{"compound": "SiSn", "space_group": "F-43m", "system": "(110) surface, 10.6 Å film, hydrogen-capped", "method": "HSE06@PBE", "calculated smallest direct gap [eV]": 1.610}
{"compound": "Ta", "space_group": "Im-3m", "system": "(110) surface, 9.3 Å film", "method": "DFT-PBEsol", "work function Φ [eV]": 4.91, "measured": "work function = 4.74 eV (single crystal, (110) face, value recommended in a review of measurements)"}
{"compound": "MoReS4", "space_group": "Cm", "system": "two-dimensional crystal, 3-layer-thick film", "method": "rVV10", "density of states within about 0.2 eV of the Fermi energy [states/eV per atom]": 0.455}
{"compound": "Nb2RuPt", "space_group": "P4/mmm", "method": "DFT-PBEsol", "density of states within about 0.2 eV of the Fermi energy [states/eV per atom]": 0.761, "mean Fermi velocity ⟨vF⟩ [10⁵ m/s]": 4.674}
{"compound": "NaMgF3", "space_group": "Pnma", "method": "DFT-PBEsol", "volume [Å³/atom]": 11.3, "measured": "volume = 11.16 Å³/atom (100 K, diffraction)"}
{"compound": "(100) InGaAs2 surface", "space_group": "Pmn21", "system": "thickness t = 6.2 Å", "method": "HSEsol", "calculated Eg [eV]": 0.92, "measured": "bulk Ga0.5In0.5As (alloy, F-43m): band gap = 0.75 eV"}
{"compound": "(100) InGaAlN3 surface", "space_group": "P21", "system": "thickness t = 9.8 Å", "method": "DFT-PBEsol", "⟨dNN⟩ [Å]": 1.908, "height difference between the highest and lowest nuclei in the film [Å]": 8.239, "minimum distance between any two atoms [Å]": 1.797}
{"compound": "(010) GaAl2P3 surface", "space_group": "Imm2", "system": "thickness t = 17.4 Å", "method": "DFT-PBE", "calculated Eg [eV]": 1.15}
{"compound": "TaNbV2O10", "space_group": "Pm", "method": "PBE+U", "remark": "doubtful: it includes the strain energy of another functional's geometry", "enthalpy of mixing ΔH_mix from the P2/m end members TaVO5 and NbVO5 [meV per atom]": 0.083}
{"compound": "YSc2N3", "space_group": "P4/mmm", "system": "neutral vacant N site (next to 4 Sc and 2 Y), 48 atoms per supercell", "method": "DFT-PBEsol", "mean radial shift ⟨Δr⟩ of the defect's first neighbours (negative if inward) [Å]": 0.087, "greatest distance moved by any host atom [Å]": 0.105}
{"compound": "rutile TiO2", "space_group": "P42/mnm", "system": "(100) surface, 11.5 Å film", "method": "DFT-PBE", "electron affinity (EA) [eV]": 5.61, "measured": "TiO2 (rutile, P42/mnm): electron affinity = 3.9 eV (approximate)"}
{"compound": "Al5As3Sb2", "space_group": "C2", "system": "Te atom occupying a Sb lattice site, 1 in every 6 substituted", "method": "DFT-PBE", "a-axis lattice constant [Å]": 13.23, "b-axis length [Å]": 5.940, "c-axis length [Å]": 9.365, "doped-site bond distance d_avg, averaged over the 4 nearest neighbours [Å]": 2.762, "volume change per atom [%]": 0.268}